HSE06 predicts that MgN2Zr (R-3m, #166) has a calculated band gap of 2.03 eV.

HSE06 gives double perovskite O6RuSr2Yb a calculated band gap of 2.34 eV.

r²SCAN+U+rVV10 predicts that C3CrO6 (Pnnn, #48) has a calculated band gap of 3.46 eV.

HSE06 predicts that O3PbTi (R-3, #148) has a calculated band gap of 2.98 eV.

HSE06 predicts that CsCd4Fe5S12 (P1) has a calculated band gap of 2.17 eV.

HSE06 with spin-orbit coupling gives Pb4Po3Sr12Te13 (R3m, #160) a calculated band gap of 0.44 eV.

DD-r²SCANH with spin-orbit coupling gives CaO4Se (Imma, #74) a calculated band gap of 7.79 eV.

r²SCAN gives Li5SbSe (P6_3/mmc, #194) a calculated band gap of 1.58 eV.

HSE06 gives Al2MoO6 (P-31m, #162) a calculated band gap of 2.85 eV.

HSE06+D3 gives AsS3Sb (Pnma, #62) a calculated band gap of 1.27 eV. In the lab, AsS3Sb (amorphous) shows an optical gap of 1.93 eV (film, 298 K, indirect allowed Tauc fit, as-prepared, optical transmission).

HSE06 gives CaMgMo2N4 (P6_3/mmc, #194) a calculated band gap of 0.76 eV.

r²SCAN predicts that La2O5Re (P4/m, #83) (nonmagnetic calculation) has a calculated band gap of 0.00 eV.

r²SCAN+rVV10 gives As2Bi4S3 (Pnma, #62) (remark: without spin-orbit coupling) a calculated band gap of 0.39 eV.

r²SCAN gives BeCoMn2 (P4_2/mnm, #136) a calculated band gap of 0.00 eV.

r²SCAN predicts that CuO6Sr2Ta (Fm-3m, #225) has a calculated band gap of 1.28 eV.

r²SCAN+rVV10 gives GaSi2Sb (Pm) a calculated band gap of 0.00 eV.

HSE06 gives ordered Hg0.25Cd0.75S (Pm-3m, #221) a calculated band gap of 0.00 eV.

HSE06 predicts that Ca6Pd5RhF24 (P-1) has a calculated band gap of 2.67 eV.

HSE06 predicts that Ga5As3P2 (Imm2) has a calculated band gap of 1.78 eV. In the lab, GaAs0.6P0.4 (alloy, F-43m) shows a band gap of 1.91 eV (300 K).

HSE06 predicts that Al4As11Ga7 (Imm2, #44) has a calculated band gap of 1.85 eV.

HSE06 gives orthorhombic MgSiN2 (Pna21) a calculated band gap of 5.55 eV. When MgSiN2 (Pna21) is measured, the band gap is 5.6 eV (X-ray emission and absorption).

HSE06 predicts that Pb2Sb2Te3 (R-3m) has a calculated band gap of 0.00 eV.

PBEsol gives Pd3TiS4 (Pm-3n) a calculated band gap of 0.00 eV.

r²SCAN predicts that Cu2Mo2O5 (P-1, #2) has a calculated band gap of 0.00 eV.

HSE06 predicts that GaS5ScZn2 (R3m, #160) has a calculated band gap of 0.61 eV.

r²SCAN+rVV10 gives CuS2Ti (C2/m, #12) a calculated band gap of 0.00 eV.

HSE06 gives Sc2Be6C4O (R-3m) a calculated band gap of 0.96 eV.

r²SCAN+U gives MnO5Sr3 (Immm, #71) a calculated band gap of 2.06 eV.

r²SCAN+rVV10 gives AlCrFO4 (C2/m, #12) a calculated band gap of 2.63 eV.

HSE06 with spin-orbit coupling predicts that BiS2Sc (C2/c, #15) has a calculated band gap of 0.00 eV.

HSE06 gives Al2N3Sc (Cmc2_1, #36) a calculated band gap of 4.19 eV.

HSE06 predicts that monoclinic Li2MnO8S2 has a calculated band gap of 6.39 eV.